Calculated properties

At the r2SCAN meta-GGA level, BaV3O8 [P21/m] shows an average volume per atom of 13.4 Å³ per atom.

According to r2SCAN meta-GGA, Mo2Pd3 [I4/mmm] has a modulus of rigidity (G) of 97 GPa.

According to HSEsol, wurtzite-derived Mg2SbN3 has a calculated smallest direct band-gap energy E_g,dir of 2.79 eV, a density of 4.45 g/cm3 and a formation energy with respect to competing phases of 33 meV per atom.

According to r2SCAN meta-GGA, In3Au2Tb3 [P-62m] has a density of 10.38 g/cm3, a formation energy with respect to competing phases of 15 meV per atom and an electronic density of states at the Fermi level N(E_F) of 0.46 per eV per atom.

At the r2SCAN, against HSE06's band edges level, the Ni interstitial in ZrYO3 [C2] shows a donor ionization energy ΔE_D from the conduction band edge of 0.57 eV.

At the a hybrid's calculation of manganese's light (HSE06 ΔSCF on r2SCAN+U's structure, scaled to measurement) level, Ga2MgSiN4 [I-42m] shows a Mn²⁺ photoluminescence (PL) energy of 1.889 eV.

At the HSE06 hybrid DFT level, holmium titanate (Ho2Ti2O7) [Fd-3m] (remark: 4f levels left out) shows a calculated smallest direct band-gap energy E_g,dir of 4.49 eV.

At the r2SCAN meta-GGA level, InNi4 [I4/m] shows a highest magnetic moment on any atom of 0.45 μ_B, a magnetization of 0.30 T, an unsigned degree of spin polarisation at E_F of 58 % and an energetic preference for ferromagnetism over the lowest-lying alternative ordering of 13 meV per magnetic atom.